Simulation summary

PBE+D3(BJ) run on ReSSe [#2] finished: lattice constant a = 6.455 Å, lattice constant b = 6.556 Å, lattice constant c = 6.924 Å, density = 8.700 g/cm³, mean distance to the nearest neighbour = 2.412 Å, mean spacing of the layers = 6.094 Å
rigid-ion Morse (force field) run on B1 SrO finished: volume = 17 Å³/atom [measured: volume 17.18 Å³/atom (diffraction)]
r2SCAN meta-GGA run on HZn2AsO5 [P-1] finished: density = 4.573 g/cm³, mean distance to the nearest neighbour = 1.599 Å, lattice constant a = 5.624 Å, lattice constant b = 5.819 Å, lattice constant c = 6.746 Å, mean distance from As to its 4 nearest neighbours = 1.701 Å [measured: density 4.55 g/cm³ (paradamite), a = 5.638, b = 5.827, c = 6.692 Å (structure refinement, on the paper's own axes)]
DFT-LDA run on LaNdO3 [P3m1] finished: lattice constant a = 3.805 Å, lattice constant c = 5.923 Å, density = 7.406 g/cm³, mean distance to the nearest neighbour = 2.346 Å, shortest distance between two atoms = 2.265 Å
r2SCAN+rVV10 run on rhombohedral BiFeO3 [#161], V_Fe[0] center, 30-atom supercell finished: net spin moment of the cell = 2 μB, largest spin moment on one atom = 3.748 μB
PBEsol+D3 run on InGa2AlO6 [#146], Hg_Al center, 1 out of 4 finished: net spin moment of the cell = 1 μB, largest spin moment on one atom = 0.135 μB
DFT (PBEsol) run on SnGeTe2 [#12] finished: volume = 28 Å³/atom
DFT (PBE) run on Nb2P2SeS [Imm2] (remark: doubtful: it includes the strain energy of another functional's geometry) finished: energy of mixing from NbPSe and NbPS in the Immm structure = 15.23 meV/atom